First-principles data

DFT-r2SCAN predicts that In2NAs (R3m, #160) (-3% biaxial (0001) strain at constant perpendicular cell length) (remark: without LO-TO splitting) has a highest Γ-point phonon frequency of 508 1/cm. PBE+D3(BJ) gives Pt2SnS6 (P-31m, #162) (remark: without LO-TO splitting) a highest Γ-point phonon frequency of 333 1/cm. DFT (LDA) predicts that 2H-GaS ((0001) biaxial strain, ε = +4.5%) (remark: without LO-TO splitting) has a highest Γ-point phonon frequency of 339 1/cm. In the lab, unstrained GaS (layered hexagonal, P63/mmc) shows a highest zone-centre phonon of 359 cm⁻¹ (Raman spectroscopy). r2SCAN+rVV10 gives alpha-Bi2Se3 (remark: without LO-TO splitting) a highest Γ-point phonon frequency of 183 1/cm. In experiments on Bi2Se3 (R-3m), the highest zone-centre phonon is 178 cm⁻¹ (at 4 K, by Raman scattering, on a single crystal). DFT (LDA) gives SnO2 (P4_2/mnm, #136) (using the TiO2 cell parameters) (remark: without LO-TO splitting) a highest Γ-point phonon frequency of 976 1/cm. Experimentally, unstrained SnO2 (rutile, P42/mnm) has a highest zone-centre phonon of 782 cm⁻¹ (single crystal, B2g). PET-MAD-S 1.6 (machine-learned potential) predicts that WHfO4 (P4/mmm, #123) (remark: without LO-TO splitting) has a highest Γ-point phonon frequency of 680 1/cm. GFN1-xTB (tight binding) predicts that GeSi2 (P3m1, #156) ((11-20) biaxial strain, ε = -1.6%) (remark: without LO-TO splitting) has a highest Γ-point phonon frequency of 456 1/cm. GFN1-xTB (tight binding) gives zinc-blende SiGe (F-43m) (-2.25% biaxial strain in the (001) plane) (remark: without LO-TO splitting) a highest Γ-point phonon frequency of 348 1/cm. In experiments on Si0.5Ge0.5 (diamond-type random alloy, Fd-3m), the highest zone-centre phonon is 490 cm⁻¹ (film, 300 K, Raman scattering). PET-OMat-S (machine-learned potential) predicts that SnPdAgAu (P3m1, #156) (remark: without LO-TO splitting) has a highest Γ-point phonon frequency of 173 1/cm. PET-OMat-S (machine-learned potential) gives GeSiN2O (Cm, #8) ((001) biaxial strain, ε = -1.5%) (remark: without LO-TO splitting) a highest Γ-point phonon frequency of 966 1/cm. PET-OMat-S (machine-learned potential) gives WPt3 (I4/mmm) (-1.5% biaxial strain in the (001) plane) (remark: without LO-TO splitting) a highest Γ-point phonon frequency of 186 1/cm. EAM (force field) predicts that B11 AgZr (P4/nmm, #129) ((100) biaxial strain, ε = -1.5%) (remark: without LO-TO splitting) has a highest Γ-point phonon frequency of 191 1/cm. DFT-r2SCAN predicts that Ga3Al5N8 (Pm) (remark: without LO-TO splitting) has a highest Γ-point phonon frequency of 811 1/cm. PET-OMAD-S (machine-learned potential) predicts that Sn3P4 (P6_3/m, #176) (remark: without LO-TO splitting) has a highest Γ-point phonon frequency of 372 1/cm. PET-OMAD-S+D3(BJ) (machine-learned potential) gives a sheet of Sb3GaSe4Te2 (remark: without LO-TO splitting) a highest Γ-point phonon frequency of 268 1/cm. PBE+D3(BJ) gives ordered Al0.75In0.25 (I4/mmm, #139) (remark: without LO-TO splitting) a highest Γ-point phonon frequency of 263 1/cm. PET-MAD-S 1.6 (machine-learned potential) gives ordered Ge0.2Si0.8C (Cm, #8) (remark: without LO-TO splitting) a highest Γ-point phonon frequency of 852 1/cm. DFT-PBEsol predicts that ordered Ge0.375Si0.625 (P3m1, #156) (-1.5% biaxial (0001) strain at constant perpendicular cell length) (remark: without LO-TO splitting) has a highest Γ-point phonon frequency of 501 1/cm. DFT (LDA) predicts that γ′-GaNi3 (remark: without LO-TO splitting) has a highest Γ-point phonon frequency of 296 1/cm. PET-MAD-S 1.6 (machine-learned potential) predicts that wurtzite ZnO (+2% uniaxial strain parallel to [11-20]) (remark: without LO-TO splitting) has a highest Γ-point phonon frequency of 538 1/cm. Measurements on unstrained ZnO (P63mc) find a highest zone-centre phonon of 551.7 cm⁻¹ (single crystal, 10 K, inelastic neutron scattering). non-SCC DFTB+LJ (tight binding) gives a two-dimensional crystal of BN (strained +2% along both in-plane axes) (remark: without LO-TO splitting) a highest Γ-point phonon frequency of 1241 1/cm. PBE+D3(BJ) predicts that MoSTe (R3m) (-3% biaxial strain in the (0001) plane) (remark: without LO-TO splitting) has a highest Γ-point phonon frequency of 425 1/cm. SevenNet-l3i5 (machine-learned potential) gives BAl3P2As2 (Pmm2) (remark: without LO-TO splitting) a highest Γ-point phonon frequency of 618 1/cm. DFT-PBEsol gives antifluorite Rb2Se (Fm-3m) (remark: without LO-TO splitting) a highest Γ-point phonon frequency of 100 1/cm.